Calculated properties

Calculations on cubic ScHfMo$_4$ (No. 216) with r²SCAN (remark: without LO-TO splitting) yield a highest zone-center phonon of 319 cm⁻¹.
Calculations on tetragonal CuGa$_2$AsS$_2$ (No. 119) (uniaxial strain ε = +2% along [100]) with r²SCAN (remark: without LO-TO splitting) yield a highest zone-center phonon of 344 cm⁻¹.
Calculations on As1 Br2 I1 Sr3 (P4/mmm) with DFT-LDA (remark: without LO-TO splitting) yield a highest zone-center phonon of 170 cm⁻¹.
Calculations on rhombohedral BaPtCuZn (No. 160) with SevenNet-l3i5 (machine-learned potential) (remark: without LO-TO splitting) yield a highest zone-center phonon of 207 cm⁻¹.
With r²SCAN, we obtain for GeC (R-3m) (remark: without LO-TO splitting) a highest zone-center phonon of 930 cm⁻¹.
With HSE, we obtain for AuNiO2 (P63/mmc) (on the lattice of AuRhO2) (remark: without LO-TO splitting) a highest zone-center phonon of 554 cm⁻¹.
With HSE12, we obtain for monoclinic Na$_2$YBiO$_4$ (No. 10) (remark: without LO-TO splitting) a highest zone-center phonon of 497 cm⁻¹.
Calculations on InGa3PSb3 (P3m1) (-2% uniaxial strain along [1-100]) with GGA-PBEsol (remark: without LO-TO splitting) yield a highest zone-center phonon of 313 cm⁻¹.
Calculations on epsilon-Cu3Sn (Pmmn) with r²SCAN (remark: without LO-TO splitting) yield a highest zone-center phonon of 220 cm⁻¹.
With r²SCAN, we obtain for tetragonal Sn$_2$PbSi (No. 122) (remark: without LO-TO splitting) a highest zone-center phonon of 324 cm⁻¹.
With MACE-MPA-0 (machine-learned potential), we obtain for rhombohedral ordered In$_{0.2}$Ga$_{0.8}$P$_{0.4}$As$_{0.6}$ (No. 160) (remark: without LO-TO splitting) a highest zone-center phonon of 351 cm⁻¹.
With PET-MAD-S 1.6 (machine-learned potential), we obtain for tetragonal InCuHgSiS$_4$ (No. 82) (remark: without LO-TO splitting) a highest zone-center phonon of 508 cm⁻¹.
Calculations on Ti3CoIr2Al6 (Cmmm) (at 10 GPa) with GGA-PBEsol (remark: without LO-TO splitting) yield a highest zone-center phonon of 406 cm⁻¹.
With r²SCAN, we obtain for rhombohedral B$_3$GaAlSb$_5$ (No. 160) (remark: without LO-TO splitting) a highest zone-center phonon of 576 cm⁻¹.
With r²SCAN, we obtain for NbPt (P4/mmm) (remark: without LO-TO splitting) a highest zone-center phonon of 190 cm⁻¹.
Calculations on Ag1 Ba1 Bi1 S3 (P2_1/m) with GGA-PBEsol (remark: without LO-TO splitting) yield a highest zone-center phonon of 260 cm⁻¹.
With GGA-PBEsol, we obtain for monoclinic ordered Cs$_{0.5}$Rb$_{0.5}$H$_2$P (No. 6) (remark: without LO-TO splitting) a highest zone-center phonon of 2258 cm⁻¹.
With GGA-PBEsol, we obtain for tetragonal ZnNi$_2$Ga (No. 123) (remark: without LO-TO splitting) a highest zone-center phonon of 265 cm⁻¹.
With GGA-PBEsol, we obtain for hexagonal indium monophosphide (No. 194) (pressurized to 2 GPa) (remark: without LO-TO splitting) a highest zone-center phonon of 257 cm⁻¹. As measured, InP (F-43m) has a highest zone-centre phonon of 304 cm⁻¹ (at room temperature, by Raman scattering, on a single crystal).
With MACE-MPA-0 (machine-learned potential), we obtain for tetragonal YV$_2$Al$_4$ (No. 139) (remark: without LO-TO splitting) a highest zone-center phonon of 325 cm⁻¹.
With HISS, we obtain for Co2ZnGe2 (P-3m1) (on the lattice of Co2SiGe2) (remark: without LO-TO splitting) a highest zone-center phonon of 320 cm⁻¹.
With PET-OMat-S (machine-learned potential), we obtain for cubic ScNi$_5$ (No. 216) (remark: without LO-TO splitting) a highest zone-center phonon of 392 cm⁻¹.
Calculations on CoP2O6 (P-31m) (on the lattice of CoAs2O6) with r²SCAN (remark: without LO-TO splitting) yield a highest zone-center phonon of 799 cm⁻¹.
Calculations on trigonal ordered Hg$_{0.25}$Cd$_{0.75}$Se$_{0.75}$Te$_{0.25}$ (No. 156) with PET-OMat-S (machine-learned potential) (remark: without LO-TO splitting) yield a highest zone-center phonon of 175 cm⁻¹.